Ga4 Mn1 O8 Zn1 [No. 216] (biaxially strained by -1% in the (111) plane) was studied in PBEsol, where its mean atomic volume equals 10.4 Å3/atom.
Ru4 Ti1 W3 [No. 139] was studied in r²SCAN+rVV10+SOC, where its mean atomic volume equals 14.7 Å3/atom.
Y2BiC2 [I4/mmm] was studied in PBEsol, where its mean atomic volume equals 19.9 Å3/atom.
Ni2 Re1 Rh5 [No. 139] (at p = 16 GPa) was studied in PBEsol, where its mean atomic volume equals 12.3 Å3/atom.
Within r2SCAN, Ag1 Al4 Ir1 Ni2 [No. 166] is found to have a mean atomic volume of 13.3 Å3/atom.
Within r²SCAN+D3(BJ), C4 Mo1 Ti2 V1 [No. 12] is found to have a mean atomic volume of 9.7 Å3/atom.
Sr4Se3 [R-3m] was studied in r²SCAN+D3(BJ), where its mean atomic volume equals 34.3 Å3/atom.
Al2 Co2 Ti1 [No. 160] was studied in PBEsol, where its mean atomic volume equals 13.0 Å3/atom.
When unstrained Y2 Zn17 (R-3m) is measured, the volume is 16.07 Å³/atom (diffraction). Y2 Zn17 [No. 166] (biaxially strained by -1.2% in the (0001) plane) was studied in LDA, where its mean atomic volume equals 13.8 Å3/atom.
Within MACE-MPA-0 (machine-learned potential), Ge1 Mn1 Rh1 Ru1 [No. 216] (biaxially strained by -3% in the (001) plane) is found to have a mean atomic volume of 13.7 Å3/atom.
Within PET-OMat-S (machine-learned potential), Nb2CrMn3Co6 [C2/m] is found to have a mean atomic volume of 12.7 Å3/atom.
Ag1 Au1 Ni1 Sn1 [No. 156] was studied in AM05, where its mean atomic volume equals 16.9 Å3/atom.
As measured, unstrained Au2 Nb3 (I4/mmm) has a volume of 17.34 Å³/atom (diffraction). Au2 Nb3 [No. 139] (+3% uniaxial strain parallel to [001]) was studied in r2SCAN, where its mean atomic volume equals 17.8 Å3/atom.
Within optPBE-vdW, Se1 Te1 [No. 12] (biaxially strained by +1% in the (001) plane) is found to have a mean atomic volume of 32.2 Å3/atom.
Within HSE06, MgZn3Se4 [P-43m] is found to have a mean atomic volume of 23.9 Å3/atom.
Within MACE-MPA-0 (machine-learned potential), Ta8 V1 [No. 139] is found to have a mean atomic volume of 17.7 Å3/atom.
Rh3PtCu4 [P2/m] was studied in PBEsol, where its mean atomic volume equals 12.8 Å3/atom.
Within PET-OMat-S+D3(BJ) (machine-learned potential), SbSe2 [C2/m] (+3% biaxial strain in the (001) plane) is found to have a mean atomic volume of 28.4 Å3/atom.
In experiments on SnS (Fm-3m), the volume is 24.39 Å³/atom (diffraction). rock-salt SnS [Fm-3m] was studied in revTPSS, where its mean atomic volume equals 24.3 Å3/atom.
As1 Sc5 Te4 [No. 71] was studied in PBEsol, where its mean atomic volume equals 23.5 Å3/atom.
Br2 Cl4 K1 Ni1 Sb1 [No. 5] was studied in r²SCAN+rVV10, where its mean atomic volume equals 29.0 Å3/atom.
CH<sub>3</sub>Cl [No. 36] was studied in rVV10, where its mean atomic volume equals 11.3 Å3/atom.
Within PET-OMat-S (machine-learned potential), Ca2 Ge1 Zn1 [No. 225] is found to have a mean atomic volume of 24.4 Å3/atom.
Within BEEF-vdW, C3HBrTe3 [P21/c, monoclinic] (at a pressure of 4 GPa) is found to have a mean atomic volume of 20.9 Å3/atom.
Within r2SCAN, Ir1 Ni1 Si4 [No. 166] (+1.6% uniaxial strain parallel to [0001]) is found to have a mean atomic volume of 14.3 Å3/atom.
Within PBEsol, Ba2 Hg1 Pt3 Sn4 [No. 115] is found to have a mean atomic volume of 24.5 Å3/atom.
C2 Co1 La1 [No. 76] was studied in PBEsol, where its mean atomic volume equals 13.1 Å3/atom.
Within BLYP, Ba2 Fe1 O6 Ta1 [No. 123] (biaxially strained by -1.6% in the (001) plane) (remark: not the ground state) is found to have a mean atomic volume of 14.2 Å3/atom.
Within r2SCAN, Al3 In4 P4 Sb3 [No. 160] is found to have a mean atomic volume of 27.2 Å3/atom.
In the lab, Cu2CoSnSe4 (I-42m) shows a volume of 22.72 Å³/atom (diffraction). Within r2SCAN, Cu2CoSnSe4 [I-42m] is found to have a mean atomic volume of 22.6 Å3/atom.
Au1 Cu1 Hf2 Sc4 [No. 47] was studied in PET-OMat-S (machine-learned potential), where its mean atomic volume equals 20.8 Å3/atom.
Within PET-OMAD-S (machine-learned potential), Ag7 Zn3 [No. 12] is found to have a mean atomic volume of 15.8 Å3/atom.